First-principles data

Formula & Space group & Case & measured & Functional & Average volume per atom [Å³/atom] \\
\hline
tungsten phosphide & P-6m2 & - & WP (Pnma): volume 14.39 Å³/atom (diffraction) & PET-OMat-S (machine-learned potential) & 14.6 \\
AgCo & Pm-3m & - & - & GGA-PBE & 14.4 \\
RuMoSi4 & Cmme & - & - & GGA-PBE & 13.5 \\
Au5Pd3Sn8 & P-3m1 & (0001) biaxial strain, ε = -0.75% & - & GGA-PBEsol & 21.1 \\
AsCdPTi & R3m & (0001) biaxial strain, ε = -1% & - & PET-MAD-S 1.6 (machine-learned potential) & 24.6 \\
VWO5 & I4mm & at 5 GPa & - & CHGNet 0.3.0 (machine-learned potential) & 16.3 \\
alpha-quartz SiO2 & P3121 & +0.75% biaxial strain in the (0001) plane & unstrained SiO2 (P3221): volume 12.57 Å³/atom (diffraction) & non-SCC DFTB (tight binding) & 12.5 \\
Se5TaV & I4mm & pressure: 3 GPa & - & MACE-MPA-0 (machine-learned potential) & 34.9 \\
Pt3Se5Te & P3m1 & - & - & DFT-LDA & 20.5 \\
Hg3STe2 & P-3m1 & - & - & SevenNet-l3i5 (machine-learned potential) & 26.5 \\
TaSi3C4 & Pm & - & - & GGA-PBEsol & 15.5 \\
BaO9Sr2Ti3 & P4/mmm & -1.5% strain applied along the [110] axis & - & GGA-PBEsol & 12.0 \\
SiSn3 & R3m & - & - & r²SCAN & 31.2 \\
Co7Ge6Zr4 & Im-3m & - & - & MACE-MPA-0 (machine-learned potential) & 14.6 \\
rocksalt tantalum monocarbide & Fm-3m & - & volume 11.04 Å³/atom (diffraction) & GGA-PBEsol & 11.0 \\
Nb2SSe2Te & P3m1 & P3m1 ordered phase, 31% dissimilar pairs & - & r2SCAN+D3(BJ) & 22.6 \\
FeMnNi9Pt & P4mm & (110) biaxial strain, ε = +1% & - & SevenNet-0 (machine-learned potential) & 11.5 \\
AlCl8Ta & P2 & - & - & PBE+D3(BJ) & 27.7 \\
HfNb2O8W & C2/m & - & - & PET-OMat-S (machine-learned potential) & 12.6 \\
GePt2 & P6_3/mmc & - & - & MACE-MPA-0 (machine-learned potential) & 15.7 \\
InSe4Ta & P-6m2 & pressure: 2 GPa & - & r2SCAN+D3(BJ) & 22.5 \\
Ge3N8Si2Sn & Imm2 & (001) biaxial strain, ε = +1% & - & GGA-PBEsol & 10.1 \\
Al8Cu4Lu & I4/mmm & (001) biaxial strain, ε = -0.5% & - & r²SCAN & 14.7 \\
C4Nb3Ti3 & P-3m1 & pressure: 5 GPa & - & MACE-MPA-0 (machine-learned potential) & 12.7 \\